Calculations on orthorhombic CoMnSi2 (Pmn21) with GGA-PBE yield a calculated band gap of 0.00 eV.
Calculations on orthorhombic GdIr3Sb3Zr2 (Imm2) with r²SCAN yield a density of 10.75 g/cm³, an energy above competing phases of 48 meV/atom, a cohesive energy of 5.95 eV/atom and a states at Fermi level of 0.64 per eV per atom.
Calculations on Cs2WSe4 (Fd-3m) with HSE yield a calculated least direct gap of 2.54 eV.
Calculations on tetragonal EuMnSi (P4/nmm) with r²SCAN yield a formation energy of -0.53 eV/atom.
Calculations on rhombohedral Br2Pb (R-3m) with HSE yield a calculated band gap of 3.40 eV. Measurements on Br2Pb (Pnma) find a band gap of 4.1 eV (8 K, two-photon excitation spectroscopy).
Calculations on BaHf(BO3)2 (C2/c) with GGA-PBE yield a density of 5.87 g/cm³, an energy above competing phases of 99 meV/atom and a cohesive energy of 6.82 eV/atom.
With r2SCAN+rVV10, we obtain for tetragonal NaPPdS4 (I4/mcm) a density of 2.98 g/cm³, an energy above competing phases of -13 meV/atom and a cohesive energy of 3.72 eV/atom.
Calculations on orthorhombic FeLi2O4V (Imm2) with HSE yield a calculated least direct gap of 2.35 eV and a density of 4.35 g/cm³.
With r²SCAN, we obtain for YbPt (Cmcm) a magnetic moment of 0.00 μB/atom.
With r²SCAN, we obtain for orthorhombic AgNa2Pb (Cmcm) a magnetic moment of 0.00 μB/atom.
Calculations on cubic Al2Au3CuMn2 (Pn-3m) with GGA-PBE yield a volume of 15.6 Å³/atom.
Calculations on H2Cl2O5 (Cm) with r2SCAN+D4 yield a formation energy of -0.24 eV/atom.
Calculations on LiCdVF6 (P-31c) with r2SCAN+U yield a formation energy of -2.97 eV/atom.
With GGA-PBE, we obtain for cubic Cl6Rb2Se (Fm-3m) a magnetic moment of 0.00 μB/atom.
Calculations on monoclinic LaO5SrTa (C2) with HSE yield a calculated least direct gap of 5.34 eV.
Calculations on tetragonal ordered LaPtGe0.5Si2.5 (P4mm) with GGA-PBEsol yield a magnetic moment of 0.00 μB/atom.
With an independent-particle absorption spectrum (r2SCAN+U+rVV10, shifted to HSE06's gap), we obtain for orthorhombic IOTi (Pmmn) (gap: HSE06, wavelength: 589, thickness: 500) a calculated height of the onset of absorption above the band gap of 0.78 eV, a refractive index at 589 nm of 2.39 and a birefringence at 589 nm of 0.118.
With r2SCAN+rVV10, we obtain for CaBe(OH)4 (Fdd2) a density of 2.36 g/cm³, an energy above competing phases of 42 meV/atom and a cohesive energy of 4.60 eV/atom.
With r²SCAN, we obtain for orthorhombic CeCuIr (Pnma) a density of 11.90 g/cm³, an energy above competing phases of 52 meV/atom, a cohesive energy of 5.52 eV/atom and a states at Fermi level of 1.02 per eV per atom.
Calculations on orthorhombic Ge3Pt2Rh3 (Pbam) with r²SCAN yield a formation energy of -0.41 eV/atom.
With r²SCAN, we obtain for Li3AsF6 (P-1) a density of 3.07 g/cm³ and a cohesive energy of 4.05 eV/atom.
With HSE, we obtain for tetragonal Ag2Cs4Te3 (I-4) a calculated least direct gap of 2.14 eV.
Calculations on orthorhombic As2FeK3 (Ibam) with r²SCAN yield a volume of 30.3 Å³/atom.
Calculations on cubic GeLi2Mn (Fm-3m) with GGA-PBE yield a density of 4.12 g/cm³, an energy above competing phases of 272 meV/atom, a cohesive energy of 2.72 eV/atom and a states at Fermi level of 0.46 per eV per atom.
With r²SCAN, we obtain for hexagonal BaSbZn (P-62m) a magnetic moment of 0.00 μB/atom.
With G0W0 from r2SCAN, we obtain for KClO4·H2O (P1) (start: r²SCAN) a least direct gap by G0W0 from r2SCAN of 10.03 eV and an excess of the least direct gap over the band gap by G0W0 from r2SCAN of 0.30 eV.
With r²SCAN, we obtain for orthorhombic K2MgSi (Cmcm) a formation energy of -0.02 eV/atom.
Calculations on orthorhombic C2Fe2Mn5Zn (Immm) with r²SCAN yield a largest atomic moment of 3.16 μB, a magnetisation of 2.05 T, a size of the spin polarisation at Fermi level of 36 % and a lead of parallel spins over the best other order of 5 meV per magnetic atom.
Calculations on orthorhombic AuCl8FeLi4 (Cmmm) with r2SCAN+U yield a volume of 20.7 Å³/atom.
Calculations on Cs2KOsO6 (C2/m) with r²SCAN yield a formation energy of -1.46 eV/atom.
With HSE, we obtain for K2O (Fd-3m) a volume of 31.4 Å³/atom. Experiment gives K2O (Fm-3m) a volume of 22.22 Å³/atom (diffraction).
With r2SCANh, we obtain for Ba3SnTeS7 (P63) a formation energy of -1.46 eV/atom.